Simulation summary

MACE-MPA-0 (machine-learned potential) run on rutile HfO2 (space group P42/mnm) finished: modulus of rigidity (Hill average) = 103.4 GPa, Young's modulus E in the Hill approximation = 266.6 GPa, single-crystal elastic constant C11 = 265.3 GPa, single-crystal elastic constant C12 = 176.9 GPa, single-crystal elastic constant C13 = 148.2 GPa, single-crystal elastic constant C33 = 455.3 GPa; vs experimental value: HfO2 (P21/c): shear modulus 109.2 GPa (powder, sonic resonance at room temperature); HfO2 (monoclinic, P21/c): Young's modulus 240 GPa (298 K)
PBEsol run on B3 ZnO finished: modulus of rigidity (Hill average) = 39.54 GPa, Young's modulus E in the Hill approximation = 108.8 GPa, single-crystal elastic constant C11 = 170.9 GPa, single-crystal elastic constant C12 = 132.8 GPa, single-crystal elastic constant C44 = 64.18 GPa; vs experimental value: ZnO (P63mc): Young's modulus 123.5 GPa (bulk reference value, conventional grain size); ZnO (wurtzite, P63mc): shear modulus 46 GPa (single crystal, average computed from measured stiffnesses)
EAM (force field) run on PtCoPd (space group Imm2) finished: modulus of rigidity (Hill average) = 70.85 GPa, Young's modulus E in the Hill approximation = 194.4 GPa, isotropic Poisson ratio (VRH) = 0.372, isotropic aggregate V_P = 4.859 km s⁻¹, aggregate shear-wave velocity V_S = 2.193 km s⁻¹, Debye temperature from elastic constants = 308.9 K
PBE run on TaNbP2 (space group Imm2) finished: modulus of rigidity (Hill average) = 111.8 GPa, Young's modulus E in the Hill approximation = 282.1 GPa
rigid-ion Morse (force field) run on CaSrZr2O6 (space group Cmmm) finished: modulus of rigidity (Hill average) = 98.66 GPa, Young's modulus E in the Hill approximation = 247.9 GPa, isotropic Poisson ratio (VRH) = 0.257, isotropic aggregate V_P = 7.834 km s⁻¹, aggregate shear-wave velocity V_S = 4.483 km s⁻¹, Debye temperature from elastic constants = 619.2 K
LDA run on Sn5Ge3 (space group P-43m) finished: modulus of rigidity (Hill average) = 33.40 GPa, Young's modulus E in the Hill approximation = 82.65 GPa, single-crystal elastic constant C11 = 84.98 GPa, single-crystal elastic constant C12 = 36.20 GPa, single-crystal elastic constant C44 = 41.23 GPa, isotropic Poisson ratio (VRH) = 0.237
MACE-MPA-0 (machine-learned potential) run on InGa2AlO6 (space group R3) finished: modulus of rigidity (Hill average) = 83.64 GPa, Young's modulus E in the Hill approximation = 217.8 GPa, single-crystal elastic constant C11 = 335.5 GPa, single-crystal elastic constant C12 = 155.0 GPa, single-crystal elastic constant C13 = 103.8 GPa, single-crystal elastic constant C33 = 275.9 GPa
PET-OMat-S (machine-learned potential) run on SnPb6Ge7 (space group C2) finished: modulus of rigidity (Hill average) = 21.86 GPa, Young's modulus E in the Hill approximation = 54.67 GPa
PET-MAD-S 1.6 (machine-learned potential) run on Ga3PAsSb (space group P3m1), fixed In3PAsSb cell finished: modulus of rigidity (Hill average) = 28.32 GPa, Young's modulus E in the Hill approximation = 61.20 GPa, single-crystal elastic constant C11 = 61.53 GPa, single-crystal elastic constant C12 = 7.65 GPa, single-crystal elastic constant C13 = 2.87 GPa, single-crystal elastic constant C33 = 69.10 GPa
MACE-MPA-0 (machine-learned potential) run on Cd2Sn2SeTe3 (space group P4/mmm) finished: modulus of rigidity (Hill average) = 19.36 GPa, Young's modulus E in the Hill approximation = 50.04 GPa, single-crystal elastic constant C11 = 66.19 GPa, single-crystal elastic constant C12 = 34.17 GPa, single-crystal elastic constant C13 = 21.22 GPa, single-crystal elastic constant C33 = 76.15 GPa
r2SCAN+rVV10 run on Ge2SSe (space group Pmc21) finished: modulus of rigidity (Hill average) = 21.88 GPa, Young's modulus E in the Hill approximation = 52.73 GPa, isotropic Poisson ratio (VRH) = 0.205
PET-OMAD-S (machine-learned potential) run on HgZnGa4S8 (space group C2) finished: modulus of rigidity (Hill average) = 26.66 GPa, Young's modulus E in the Hill approximation = 66.59 GPa, isotropic Poisson ratio (VRH) = 0.249, isotropic aggregate V_P = 4.194 km s⁻¹, aggregate shear-wave velocity V_S = 2.425 km s⁻¹, Debye temperature from elastic constants = 290.7 K
MACE-MPA-0 (machine-learned potential) run on Ba4BiSb (space group Cmcm) finished: modulus of rigidity (Hill average) = 11.94 GPa, Young's modulus E in the Hill approximation = 30.25 GPa, max. Γ phonon freq. (computed cell) = 92.62 cm^-1, ΔE relative to the I4mm configuration = 3.392 meV atom⁻¹
EAM (force field) run on CoPt (space group P63/mmc) finished: modulus of rigidity (Hill average) = 66.09 GPa, Young's modulus E in the Hill approximation = 181.2 GPa, single-crystal elastic constant C11 = 334.0 GPa, single-crystal elastic constant C12 = 208.9 GPa, single-crystal elastic constant C13 = 170.8 GPa, single-crystal elastic constant C33 = 333.9 GPa; vs experimental value: CoPt (phase not stated): Young's modulus 196.13 GPa (tempered after quenching, partly ordered)
MACE-MPA-0 (machine-learned potential) run on LaAu3Al7 (space group R-3c) finished: modulus of rigidity (Hill average) = 53.27 GPa, Young's modulus E in the Hill approximation = 137.4 GPa, single-crystal elastic constant C11 = 162.2 GPa, single-crystal elastic constant C12 = 81.45 GPa, single-crystal elastic constant C13 = 67.73 GPa, single-crystal elastic constant C33 = 229.7 GPa
r2SCAN+D3(BJ) run on InAlSb2 (space group P3m1) finished: modulus of rigidity (Hill average) = 26.79 GPa, Young's modulus E in the Hill approximation = 68.48 GPa, single-crystal elastic constant C11 = 90.95 GPa, single-crystal elastic constant C12 = 36.39 GPa, single-crystal elastic constant C13 = 25.45 GPa
PET-OMat-S+D3(BJ) (machine-learned potential) run on ScAlGa2N4 (space group Pm) finished: modulus of rigidity (Hill average) = 80.05 GPa, Young's modulus E in the Hill approximation = 207.5 GPa
PBE run on LaScSi2O7 (space group C2) finished: modulus of rigidity (Hill average) = 55.53 GPa, Young's modulus E in the Hill approximation = 146.1 GPa, isotropic Poisson ratio (VRH) = 0.316, isotropic aggregate V_P = 7.118 km s⁻¹, aggregate shear-wave velocity V_S = 3.695 km s⁻¹
SevenNet-l3i5 (machine-learned potential) run on CdSnAs2 (space group R-3m) finished: modulus of rigidity (Hill average) = 19.98 GPa, Young's modulus E in the Hill approximation = 54.16 GPa, relative energy E_rel (reference: I-42d structure) = 145.9 meV atom⁻¹, isotropic Poisson ratio (VRH) = 0.355, isotropic aggregate V_P = 3.641 km s⁻¹, aggregate shear-wave velocity V_S = 1.725 km s⁻¹; vs experimental value: CdSnAs2 (I-42d): Young's modulus 75 GPa, transverse speed of sound 2.06 km/s
PET-OMat-S (machine-learned potential) run on La2FeO4 (space group I4/mmm) finished: modulus of rigidity (Hill average) = 47.69 GPa, Young's modulus E in the Hill approximation = 126.0 GPa, single-crystal elastic constant C11 = 204.7 GPa, single-crystal elastic constant C12 = 68.92 GPa, single-crystal elastic constant C13 = 73.72 GPa, single-crystal elastic constant C33 = 211.0 GPa
MACE-MPA-0 (machine-learned potential) run on LiNbO3-type MgSiO3 finished: modulus of rigidity (Hill average) = 133.8 GPa, Young's modulus E in the Hill approximation = 332.8 GPa, single-crystal elastic constant C11 = 447.0 GPa, single-crystal elastic constant C12 = 151.5 GPa, single-crystal elastic constant C13 = 99.79 GPa, single-crystal elastic constant C33 = 367.5 GPa; vs experimental value: MgSiO3 (orthorhombic perovskite, Pnma): shear modulus 184 GPa; MgSiO3 (phase not stated): Young's modulus 90 GPa (ceramic)
GFN1-xTB (tight binding) run on Ga3P2As (space group P3m1) finished: modulus of rigidity (Hill average) = 34.39 GPa, Young's modulus E in the Hill approximation = 87.70 GPa, single-crystal elastic constant C11 = 115.7 GPa, single-crystal elastic constant C12 = 45.39 GPa, single-crystal elastic constant C13 = 34.47 GPa, single-crystal elastic constant C33 = 124.9 GPa
MACE-MPA-0 (machine-learned potential) run on Tl3Cl2Br (space group P-6m2) finished: modulus of rigidity (Hill average) = 4.90 GPa, Young's modulus E in the Hill approximation = 13.52 GPa, single-crystal elastic constant C11 = 22.05 GPa, single-crystal elastic constant C12 = 16.79 GPa, single-crystal elastic constant C13 = 15.01 GPa, single-crystal elastic constant C33 = 34.24 GPa
MACE-MPA-0 (machine-learned potential) run on Ru2CoNi (space group P3m1) finished: modulus of rigidity (Hill average) = 123.7 GPa, Young's modulus E in the Hill approximation = 314.4 GPa, single-crystal elastic constant C11 = 433.6 GPa, single-crystal elastic constant C12 = 163.2 GPa, single-crystal elastic constant C13 = 121.7 GPa, single-crystal elastic constant C33 = 388.7 GPa